According to r2SCANh, DyZnAsO (space group R-3m) has an average volume per atom of 17.2 Å^3/atom. At the r2SCAN+rVV10 level, CsSe3S3 (space group P-1) shows a theoretical density of 3.56 g/cm3 and an E_coh of 2.91 eV per atom. At the r2SCAN+rVV10 level, 2H-vanadium disulfide (space group P6₃/mmc) shows an interlayer sliding barrier of 1.49 meV/Å² and an interlayer sliding barrier (at the harder gap if there are two) of 1.49 meV/Å². At the DFT-r2SCAN level, LiSr₂Si₃ (space group Fddd) (elements: metals) shows a minimum swap energy ΔE_swap over pairs of unlike atoms of 0.91 eV. According to HSEsol, Al₅Si₁₈C₂₀PN₄ (space group Pm) has a calculated energy band gap of 2.40 eV. At the DFT-HSE06 level, Ba₃₂Y₁₆CuO₄₈F₁₅ (space group Cm) shows a bandgap calculated with spin–orbit coupling (SOC) of 3.58 eV. At the the study of adsorption in BEEF-vdW (on RPBE's structures) level, the (001) surface of TaNbSi4 (space group Amm2) shows a standard deviation of the hydrogen adsorption energy over the BEEF-vdW ensemble of 0.09 eV. According to r2SCAN+rVV10, RbScW₂O₈ (rubidium scandium double tungstate) (space group P2/c) has a shear modulus of 36 GPa and an E-modulus of 96 GPa. According to DFT-r2SCAN, a (10-10)-oriented Zr₂InC MAX phase surface has a surface formation energy of 1.76 J m⁻². According to DFT-r2SCAN, CsSi21As3 (space group P-31m) has an average volume per atom of 22.2 Å^3/atom. According to DFT-r2SCAN, Mn6GeSi (space group P4/mmm) has a maximum local moment m_max of 3.55 μ_B, a μ_0M_s of 0.26 T, an absolute value of the spin polarization at E_F of 70 % and an energetic preference for ferromagnetism over the lowest-lying alternative ordering of -193 meV per magnetic atom. At the DFT-r2SCAN level, Ca₈As₂S₅ (space group C2/m) (without spin polarization) shows a calculated energy band gap of 0.93 eV. According to r2SCAN+rVV10, Ba₁₃B₆₆ (space group P4/mmm) has an elongation of the Wulff shape of 1, a flatness of the minimum-surface-energy crystal shape of 5.19, a relative area of the most exposed facet family in the Wulff construction of 74 %, an area-averaged γ of the equilibrium crystal shape (ECS) of 0.93 J m⁻², an E_f of a 5 nm nanoparticle of -0.338 eV per atom and a Wulff shape sphericity Ψ of 0.60. At the DFT-r2SCAN level, ScGa₂Al (space group P4/mmm) shows a theoretical density of 5.23 g/cm3, an energy above the lowest-energy combination of other phases of 2 meV/atom, an E_coh of 3.83 eV per atom and a total DOS at the Fermi energy of 0.37 per eV per atom. At the r2SCAN+rVV10 level, a (0001)-oriented KLa₂AsSe₂ surface (space group P-3m1) (remark: may be polar) shows a surface formation energy of 0.93 J m⁻². At the DFT-r2SCAN level, MgMo₂O₇ (magnesium dimolybdate) (space group P2₁/c) shows a ΔE_f of -2.32 eV per atom. According to DFT-r2SCAN, the (0001) surface of Ti5Si3C (space group P63/mcm) has a work function Φ of 3.22 eV. At the r2SCAN+rVV10 level, ordered MgSe₀.₅S₁.₅ (space group P2₁) shows a calculated energy band gap of 2.44 eV. At the DFT-r2SCAN level, the (121) surface of Ti2TaNbC4 (space group P2/c) shows a work function Φ of 3.65 eV. According to r2SCAN+rVV10, AlGeAsO6 (space group Pmn21) has an effective mass of electrons of 0.35 m_0. According to a calculation of Ce³⁺'s light (PBEsol ΔSCF and a learned potential's force constants), LaOI (lanthanum oxyiodide) (space group P4/nmm) has a linewidth of each of the two Ce(III) emission sub-bands at 300 K of 194 meV. At the DFT-HSE06 level, Zn₃W₂TeO₁₂ (space group P2/c) shows a ΔE_f of -1.69 eV per atom. At the r2SCAN+rVV10 level, a (100)-oriented Ba₂PdTiO₆ surface (space group Fm-3m) (remark: may be polar) shows a surface formation energy of 1.44 J m⁻². According to DFT-r2SCAN, Ag₂Ir₂O₇ (space group Fd-3m) has a shear modulus of 89 GPa and an E-modulus of 229 GPa.